{"formula": "WTaS₄", "case": "2D sheet, +1.5% in-plane uniaxial strain perpendicular to the shortest lattice vector", "xc": "DFT-PBEsol", "WF [eV]": 5.88}
{"formula": "FeBi₂LaO₆", "sg": "R3, No. 146", "xc": "DFT-PBEsol", "E_f [eV atom⁻¹]": -1.75}
{"formula": "α-quartz germanium dioxide", "case": "uniaxial strain ∥ [11-20]: -0.75%", "xc": "DFT-PBE", "length of lattice vector a [Å]": 5.088, "lattice parameter c [Å]": 5.776, "density [g/cm3]": 4.044, "average nearest-neighbor distance [Å]": 1.767, "shortest center-to-vertex distance in the O coordination polyhedron [Å]": 1.766, "longest O–neighbour distance in the first coordination sphere [Å]": 1.772, "measured": "unstrained GeO2 (quartz, P3121): a = 4.98 Å; unstrained GeO2 (α-quartz type, P3121): density 4.228 g/cm³ (298 K)"}
{"formula": "skippenite (Bi2Se2Te)", "sg": "R-3m", "xc": "B3LYP", "computed energy band gap [eV]": 1.35, "measured": "Bi2Se2Te (alloy, R-3m): band gap 0.25 eV (ARPES at 10-80 K)"}
{"formula": "WVO₅", "sg": "I4mm, No. 107", "case": "pressurized to 3 GPa", "xc": "DFT-PBE", "length of lattice vector a [Å]": 5.114, "lattice parameter c [Å]": 8.848, "density [g/cm3]": 4.518, "average nearest-neighbor distance [Å]": 1.816, "shortest center-to-vertex distance in the V coordination polyhedron [Å]": 1.786, "longest V–neighbour distance in the first coordination sphere [Å]": 1.831}
{"formula": "ordered Sn₀.₂₅Ge₀.₅Si₀.₂₅O₂", "sg": "Cmm2, No. 35", "xc": "rigid-ion Morse (force field)", "volume [Å^3/atom]": 9.7}
{"formula": "MoNbS₂Se₂", "case": "2D sheet", "xc": "DFT-PBE", "remark": "doubtful", "WF [eV]": 5.63}
{"formula": "Nb₂TaN₃", "sg": "P2₁/m, No. 11", "case": "uniaxial strain ∥ [001]: -1%", "xc": "DFT-PBE", "D(E) averaged from about 0.4 eV below to about 0.4 eV above E_F [states/eV per atom]": 0.411}